Within r2SCAN, the gallium aluminum phosphide Ga2AlP3 (Cm) (remark: doubtful: it includes the strain energy of another functional's geometry) is found to have a ΔH_f of -0.6 eV per atom.

Within PBE, Dy2FeSbAs (Cmcm) is found to have a ΔH_f of -0.8 eV per atom.

Within PET-OMat-S (machine-learned potential), the magnesium zinc sulfide MgZn5S6 (P3m1) is found to have a ΔH_f of -0.9 eV per atom.

Within PBEsol, the lithium chromium manganese oxide LiCrMn3O8 (P-1) is found to have a ΔH_f of -1.9 eV per atom.

the barium niobium titanium oxide Ba3NbTi2O9 (P4/mmm) was studied in revPBE (remark: doubtful: it includes the strain energy of another functional's geometry), where its ΔH_f equals -3.0 eV per atom.

Within PBE, SrTm2Fe6As6 (Immm) is found to have a ΔH_f of -0.6 eV per atom.

Within r2SCAN, TaVO5 (P21/m) is found to have a ΔH_f of -2.8 eV per atom.

the calcium scandium tantalum oxide Ca2ScTaO6 (I4/m) was studied in PBE, where its ΔH_f equals -3.2 eV per atom.

Within PBE, the titanium tungsten oxide TiWO5 (Pmc2_1) (remark: doubtful: it includes the strain energy of another functional's geometry) is found to have a ΔH_f of -2.4 eV per atom.

Within PBEsol, the lutetium indium oxide LuInO3 (R-3) is found to have a ΔH_f of -2.6 eV per atom.

Within r2SCAN, kagome LuMn6Sn6 (P6/mmm) (remark: doubtful: it includes the strain energy of another functional's geometry) is found to have a ΔH_f of -0.2 eV per atom.

P3-type NaVS2 was studied in MACE-MPA-0 (machine-learned potential), where its ΔH_f equals -1.0 eV per atom.

Within PBEsol, cubic perovskite potassium bismuthate (Pm-3m) is found to have a ΔH_f of -1.2 eV per atom.

Sn4GeS3Te2 (Cm) was studied in PET-MAD-S 1.6 (machine-learned potential) (remark: doubtful: it relaxed to a cell whose proportions differ from the given one's by over 8%), where its ΔH_f equals -0.3 eV per atom.

Within PBE, InBSb2 (R3m) is found to have a ΔH_f of 0.4 eV per atom.

the indium gallium aluminum oxide In2GaAlO6 (R3) was studied in PBE+D3, where its ΔH_f equals -2.0 eV per atom.

Within optB88-vdW, W3Cr3Ga2 intermetallic (Pmm2) (remark: doubtful: it includes the strain energy of another functional's geometry) is found to have a ΔH_f of 0.1 eV per atom.

TaRu (P4/mmm) (started as Cmmm) was studied in PBEsol, where its ΔH_f equals -0.3 eV per atom.

the tantalum titanium ruthenium oxide TaTi2RuO8 (Pmmm) was studied in BLYP (remark: doubtful: it includes the strain energy of another functional's geometry), where its ΔH_f equals -2.7 eV per atom.

Experimentally, WO3 (yellow, P21/c) has a formation enthalpy of -840 kJ/mol (298 K). Within PBE+D3(BJ), tungstic oxide (Cmcm) is found to have a ΔH_f of -2.1 eV per atom.

KCdI2Br (P4/mmm) was studied in SevenNet-0 (machine-learned potential), where its ΔH_f equals -1.1 eV per atom.

Within r2SCAN, the tantalum platinum sulfide TaPtS4 (P2/m) (remark: doubtful: it includes the strain energy of another functional's geometry) is found to have a ΔH_f of -0.7 eV per atom.

When TiCu (P4/nmm) is measured, the formation enthalpy is -22.2 kJ/mol (powder, calorimetry). Within PBEsol, TiCu intermetallic (Pmma) (remark: doubtful: it includes the strain energy of another functional's geometry) is found to have a ΔH_f of -0.1 eV per atom.

Within PET-OMat-S (machine-learned potential), Mg6Zn2CN (P4/mmm) is found to have a ΔH_f of -0.1 eV per atom.

As measured, LaIn3 (Pm-3m) has a formation enthalpy of -49.94 kcal/mol (AuCu3 type, 298 K, DTA). Within PBE, LaIn3 intermetallic (Pm-3m) is found to have a ΔH_f of -0.5 eV per atom.

Na2Zn intermetallic (I4/mcm) was studied in MACE-MPA-0 (machine-learned potential) (remark: doubtful: it relaxed to a cell whose proportions differ from the given one's by over 8%), where its ΔH_f equals 0.0 eV per atom.

Mg4CdZnO6 (P-3m1) was studied in PBE, where its ΔH_f equals -2.1 eV per atom.

Pb3SnSeTe3 (P4/mmm) was studied in PBEsol, where its ΔH_f equals -0.4 eV per atom.

GeBiSbTe4 (C2/m) was studied in r2SCAN (remark: doubtful: it includes the strain energy of another functional's geometry), where its ΔH_f equals 0.0 eV per atom.

Within BLYP, the iridium platinum nickel silicide IrPtNi2Si4 (Pm) is found to have a ΔH_f of -0.4 eV per atom.

ZnTlGe (P63mc) was studied in PET-MAD-S 1.6 (machine-learned potential), where its ΔH_f equals 0.2 eV per atom.

RuNi (R-3m) was studied in PBEsol, where its ΔH_f equals 0.2 eV per atom.